formula & symmetry & system & functional & remark & result & experiment \\
\hline
TiPtPdAu & I-4m2, #119 & - & PET-OMat-S (machine-learned potential) & without LO-TO splitting & maximum zone-center phonon frequency (no LO-TO splitting) 207 cm-1 & - \\
YScInN$_3$ & P4/nmm, #129 & neutral point defect v$_\text{N}$ (next to 1 In and 5 Y), 48-atom host supercell, chemical potentials taken from the elemental phases & PBEsol & doubtful & formation energy 2.78 eV & - \\
KZnSb & P-6m2, #187 & point defect In$_\text{Zn}$, sublattice concentration 1/8 & HSE12s & - & computed largest eigenvalue gap in the neighborhood of the Fermi level 0.761 eV; computed energy gap between occupied and unoccupied states 0.000 eV & - \\
BaY2Ag3 & - & (110) film, about 8 Å thick (on the ordered crystal's own axes) & PBEsol & - & DOS within ~0.2 eV of E$_F$ 1.051 states/eV per atom & - \\
FeCoPt$_2$ & I4/mmm, #139 & - & PBEsol+SOC & - & net magnetic moment μ 1.35 Bohr magnetons per atom & - \\
WSnS$_3$Se & Imm2, #44 & (110) surface, 15.3 Å thick film & HSE06 & - & DOS within ~0.2 eV of E$_F$ 0.178 states/eV per atom & - \\
AuAg$_{15}$In$_4$ & P4/mmm, #123 & - & EV93 & - & DOS within ~0.4 eV of E$_F$ 0.299 states/eV per atom & - \\
L12-ordered CoPt$_3$ & - & point defect Be$_\text{Co}$, sublattice concentration 1/8 & AM05 & - & DOS within ~0.4 eV of E$_F$ 1.316 states/eV per atom; spin polarisation in the vicinity of the Fermi level -43.24 %; maximum spin magnetic moment on a single atom 1.977 Bohr magnetons & - \\
Zr$_2$WVC$_4$ & R3m, #160 & (11-20) surface, 6.3 Å thick film & r2SCAN+SOC & - & DOS within ~0.2 eV of E$_F$ 0.424 states/eV per atom & - \\
Sn$_2$TiO$_4$ & P4$_2$/mbc, #135 & point defect Na$_\text{Sn}$, sublattice concentration 1/8 & r²SCAN & - & unit-cell edge length c 5.962 Å; average distance from the dopant site to its 3 nearest neighbors 2.256 Å; volume change per atom -2.889 % & - \\
InGa$_4$AlSb$_6$ & Cm, #8 & - & MS0 & - & m$_e$* 0.03 m_e & - \\
BeCdGe$_2$As$_4$ & I-4, #82 & - & PBEsol & - & bulk modulus K 68 GPa & - \\
Y$_2$AgCu$_4$Ga$_3$ & C222, #21 & point defect Si$_\text{Ga}$ (4-fold site), sublattice concentration 1/9 & HSE06 & doubtful: it includes the strain energy of another functional's geometry & substitution energy E$_{sub}$ 0.08 eV & - \\
SrInGeH & P3m1, #156 & neutral point defect v$_\text{Sr}$, 36 atoms per supercell & r²SCAN & - & mean outward relaxation of the nearest neighbours around the defect 0.114 Å; maximum displacement of a host atom from its unrelaxed position 0.211 Å & - \\
Mg$_6$ZnHgSe$_6$Te$_2$ & Cm, #8 & - & r²SCAN & - & m$_h$* (harmonic average over directions) 0.362 m_e; ΔH$_{mix}$ relative to Mg$_3$ZnSe$_3$Te (Pm) and Mg$_3$HgSe$_3$Te (Pm) 0.61 meV atom⁻¹ & - \\
YRu$_2$AsP & Fmm2, #42 & - & HISS+SOC & - & computed band gap 0.00 eV & - \\
Gd$_3$BiO$_7$ & Cmcm, #63 & - & PBEsol & - & a 7.554 Å; cell length b 10.72 Å; unit-cell edge length c 7.673 Å & - \\
SrLa$_2$Cu$_6$ & P6/mmm, #191 & (10-10) surface, 19.1 Å thick film & BEEF-vdW & - & electron work function 3.52 eV & - \\
Cd$_3$SSe$_2$ & Cc, #9 & point defect As$_\text{S}$, sublattice concentration 1/6 & PBEsol & - & substitution energy E$_{sub}$ 2.26 eV & - \\
HfTaSi & P4/mbm, #127 & - & MACE-MPA-0 (machine-learned potential) & - & second-order elastic constant C$_{44}$ 103.2 GPa; largest normal-mode wavenumber at the simulation cell's Brillouin-zone center 312.7 cm-1; Poisson's ratio from the Hill-averaged bulk and shear moduli 0.286; longitudinal sound speed in the polycrystalline material 4.872 km s⁻¹; aggregate shear-wave velocity V$_S$ 2.669 km s⁻¹; Θ$_D$ (elastic) 342.3 K & - \\
BaSrAg$_2$Au$_2$Sn$_2$Se$_8$ & P2, #3 & - & PET-OMat-S (machine-learned potential) & - & aggregate shear-wave velocity V$_S$ 1.033 km s⁻¹; Θ$_D$ (elastic) 112.7 K & - \\
Pd$_2$AgS$_3$ & P-3m1, #164 & point defect Se$_\text{S}$, sublattice concentration 1/18 & HISS & - & computed largest eigenvalue gap in the neighborhood of the Fermi level 0.892 eV; computed energy gap between occupied and unoccupied states 0.892 eV & - \\
Ba5SrTiO8 & Immm & - & HSE06 & - & formation energy from the elements -2.77 eV/atom & - \\
Ba$_2$InReO$_6$ & Fm-3m, #225 & - & r²SCAN & - & a 8.245 Å & a = 8.258 Å \\
CsCl-type thorium monoselenide & - & - & r²SCAN & - & average volume per atom 24.6 Å3/atom & ThSe (Fm-3m): volume 25.35 Å³/atom (diffraction) \\
Ni$_5$CuAl$_4$ & P4/mmm, #123 & (110) surface, 4.1 Å thick film & HSE06 & - & electron work function 4.67 eV & - \\
BeCu$_3$Se$_2$Te$_2$ & C2, #5 & - & PBEsol & - & reflectance at 589 nm 55.77 %; refractive index n (λ = 589 nm) 0.496; extinction coefficient at 589 nm 1.500; refractive index n (λ = 193 nm) 1.800; extinction coefficient at 193 nm 1.794 & - \\
MgPt$_2$Al & I4/mmm, #139 & - & LAK & - & DOS within ~0.4 eV of E$_F$ 0.262 states/eV per atom & - \\
Ta$_5$Nb$_2$C$_7$ & R-3m, #166 & point defect B$_\text{C}$ (site 2 of 4), B doping level: 14.3% & rev-vdW-DF2 & - & DOS within ~0.4 eV of E$_F$ 0.332 states/eV per atom & - \\
YRhGa & Pnma, #62 & (010) surface, 4.3 Å thick film & PBEsol & - & surface formation energy 1.51 J/m^2 & - \\
W$_3$VS$_7$Se & Pm, #6 & neutral point defect Va$_\text{S}$ (site 4 of 7), 24-atom host supercell, chemical potentials taken from the elemental phases & r2SCAN+D3(BJ) & - & formation energy 3.54 eV & - \\
Ru2CoNiAl4 & I4/mmm & (100) surface, 4.2 Å film & HSE06 & - & electron work function 4.79 eV & - \\